First-principles data

* YAl3O6 in C2/c, for T = 300 K: r2SCAN frequency below which heat is carried in 100 nm grains (50%) 109 cm-1, frequency below which heat is carried in 100 nm grains (90%) 372 cm-1
* BaSrAuAs in F-43m: r2SCAN+rVV10 and r2SCAN elastic constant (C11) 93.4 GPa, elastic constant (C12) 20.9 GPa, elastic constant (C44) 19.7 GPa
* CsFe3(SeO3)2F6 in P-3m1, for T = 300 K: r2SCAN+U median speed (heat carriers along the best direction) 2.0 km/s, median lifetime (heat carriers along the best direction) 2.4 ps
* Mn3(BO3)2 in Pnnm, at 300 K: r2SCAN+U frequency below which heat is carried (50%) 69 cm-1, frequency below which heat is carried (90%) 204 cm-1
* K2BeO2 in P21/c: r2SCAN nearest neighbours (Be–O) 1.49 Å, nearest neighbours (K–O) 2.65 Å
* smithsonite (zinc(II) carbonate), for T = 600 K: r2SCAN lattice thermal conductivity 2.9 W/(m K), isotopically pure lattice thermal conductivity 2.9 W/(m K), lattice thermal conductivity in 100 nm grains 2.5 W/(m K), lattice thermal diffusivity 0.78 mm²/s, isochoric heat capacity 3.67 MJ/(m³ K), heat capacity weighted anharmonic linewidth percent of frequency 4.6
* Na2CdCl4 in Pbam, hole transport: HSE06 + spin-orbit coupling Seebeck coefficient at 900 K (doping 1e+18 per cm³) 848 μV/K, Seebeck coefficient at 900 K (doping 1e+19 per cm³) 650 μV/K, Seebeck coefficient at 900 K (doping 1e+20 per cm³) 451 μV/K, Seebeck coefficient at 900 K (doping 1e+21 per cm³) 253 μV/K
* BaSnSi3O9 in P-6c2: r2SCAN strongest infrared line 973 cm-1, strongest infrared line's intensity 2747 km/mol, total infrared intensity 10212 km/mol, highest polar longitudinal frequency 1106 cm-1
* Ag3SiF7 in Cm: r2SCAN powder d 2.49 pm/V, largest d with pump and harmonic polarised alike 5.82 pm/V, Miller ratio 0.405 pm/V
* caesium diuranate (Cs2U2O7) in C2/m, hole transport: HSE06 + spin-orbit coupling highest power factor over relaxation time (300 K) 7.2 ×10¹⁰ W/(m K² s), highest power factor over relaxation time (600 K) 12 ×10¹⁰ W/(m K² s), highest power factor over relaxation time (900 K) 15 ×10¹⁰ W/(m K² s)
* CsSn in P-43n: r2SCAN volume 49.5 Å³ per atom [observed: volume = 47.12 Å³/atom (diffraction)]
* K2Cd2O3 in P21/c: r2SCAN isochoric specific heat at 298 K 0.444 J/(g K)